Simulation summary

| formula | space group | system | functional | remark | calculated band gap [eV] | experimental value |
|---|---|---|---|---|---|---|
| SrHfPt | P4/nmm | (100) surface, 7.0 Å film | HSE06 | - | 0.0 | - |
| hexagonal TbPtP | P-6m2, No. 187 | - | r²SCAN | - | 0.0 | - |
| tetragonal SrNi2Si2 | I4/mmm, No. 139 | (1 0 1) surface plane, 3.7 Å film | HSE06 | - | 0.0 | - |
| double perovskite Ca2FeOsO6 | - | (0 1 0) surface plane, 5.5 Å film | HSE06 | doubtful | 2.2 | bulk Ca2FeOsO6 (P21/c): band gap 1.2 eV |
| monoclinic Ba2IrRh3Ga10 | Cm, No. 8 | - | HSE06 | - | 0.0 | - |
| tetragonal ordered CdSn0.5Si0.5P2 | I-4, No. 82 | (1 0 0) surface plane, 14.4 Å film | r²SCAN | - | 1.2 | - |
| tetragonal CaNi4Si6 | I-42m, No. 121 | - | HSE06 | - | 0.0 | - |
| Y3Te2S2 | C2/m | (001) surface, 7.2 Å film | HSE06 | - | 0.0 | - |
| trigonal VMo2CrN4 | P3m1, No. 156 | (11-20) surface plane, 4.2 Å film | HSE06 | - | 0.0 | - |
| orthorhombic HfZr2Ni3Ga3 | Amm2, No. 38 | - | r²SCAN | - | 0.0 | - |
| orthorhombic HfNb11 | Cmmm, No. 65 | (0 1 0) surface plane, 20.9 Å film | HSE06 | - | 0.0 | - |
| trigonal CsTlZn2Sb2 | P-3m1, No. 164 | (11-20) surface plane, 6.8 Å film | HSE06 | - | 0.9 | - |